DFT results

## KZnLaH6 (#156)
r2SCAN results
E_form: -0.34 eV/atom

## In2Al3BN6 (#8)
PBEsol results
calculated band gap Eg: 1.56 eV

## VCoSi4 (#166)
SevenNet-l3i5 (machine-learned potential) results
elastic stiffness c11: 169.9 GPa
elastic stiffness c12: 151.0 GPa
elastic stiffness c13: 114.8 GPa
elastic stiffness c33: 321.8 GPa
elastic stiffness c44: 107.8 GPa

## PtCuAl3 (#156)
PBE results
remark: doubtful: it includes the strain energy of another functional's geometry
E_form: -0.58 eV/atom

## 1T-hafnium diselenide (#164), -0.5% biaxial strain in the (0001) plane
HSE06 results
calculated band gap Eg: 0.86 eV
measured: unstrained HfSe2 (1T octahedral layered, P-3m1): band gap = 1.13 eV

## B5P4Sb (#44)
PET-MAD-S 1.6 (machine-learned potential) results
E_form: -0.27 eV/atom

## CdZn3F8 (C2/m)
HSE06@PBE results
calculated minimum direct energy gap: 5.619 eV

## ScSbSeTe2 (P21/m)
PBE+D3(BJ) results
mean distance d_avg of the 6 nearest atoms from the Sc site: 2.826 angstrom

## TiMoCN (#156)
PBEsol results
E_form: -0.66 eV/atom

## TlSe-type thallium indium disulfide, +3% shear strain between [001] and [100]
GW (G0W0@PBEsol) results
calculated band gap Eg: 1.64 eV
measured: unstrained TlInS2 (monoclinic layered, C2/c): band gap = 2.23 eV (300 K, optical measurements)

## zinc selenate (ZnSeO4) (#13)
PBE results
remark: doubtful
hole effective mass (harmonic mean over directions): 1.376 mₑ

## NbW2ReS8 (#25), -2.4% biaxial strain in the (010) plane, other dimensions held
r2SCAN+D3(BJ) results
remark: doubtful
E(ε) − E(0): 18.44 meV atom⁻¹

## InAlAsSb (#160), on the lattice of InGaAsSb
PET-MAD-S 1.6 (machine-learned potential) results
bulk elastic modulus: 54 GPa

## Hf3ZrO8 (Amm2), +0.75% biaxial strain in the (010) plane
PBEsol results
E(ε) − E(0): 0.997 meV atom⁻¹
direction-averaged in-plane stress σip (positive for tension): 2.233 GPa

## BiSe (Fm-3m)
PBE results
average DOS within approximately ±0.2 eV of the Fermi level: 0.752 states/eV per atom
mean magnitude of the group velocity on the Fermi surface: 9.389 10⁵ m/s

## FeV2C2 (Pnnm)
PBE results
largest atomic spin magnetic moment: 1.000 Bohr magnetons

## Ga2AlSb3 (#119)
vdW-DF-cx results
elastic stiffness c33: 77.72 GPa
elastic stiffness c44: 36.81 GPa
isotropic Poisson ratio (VRH): 0.260
empirically estimated Vickers hardness: 4.405 GPa
polycrystalline longitudinal elastic wave velocity vl: 4.262 km/s
vt (polycrystal): 2.426 km/s

## ordered Mg0.4Zn0.6O (#44), +3% biaxial strain in the (010) plane, other dimensions held
PBEsol results
hole effective mass (harmonic mean over directions): 1.204 mₑ
E(ε) − E(0): 18.89 meV atom⁻¹
direction-averaged in-plane stress σip (positive for tension): 8.301 GPa

## ordered CdS0.5Se0.5 (#156), +2.25% biaxial strain in the (0001) plane, other dimensions held
r2SCAN results
calculated band gap Eg: 1.18 eV

## Mg2CdZnSe4 (Pm), -1% uniaxial strain along [100]
PET-MAD-S 1.6 (machine-learned potential) results
frequency of the lowest Γ-point optical mode (negative values denote imaginary frequencies): 45.52 cm^-1

## AlB2-type scandium diboride, at 3 GPa
PBE results
relative change in volume ΔV/V0: -1.518 %

## MnFeCo3Ni3 (#99), +1.5% biaxial strain in the (001) plane
MEAM (force field) results
atomic volume: 11.4 Å³ per atom

## ScNi4Ge2 (#136)
PBE results
net magnetic moment μ: 0.00 Bohr magnetons per atom

## rock salt yttrium arsenide (#225)
PW91 results
atomic volume: 24.7 Å³ per atom
measured: volume = 24.21 Å³/atom (diffraction)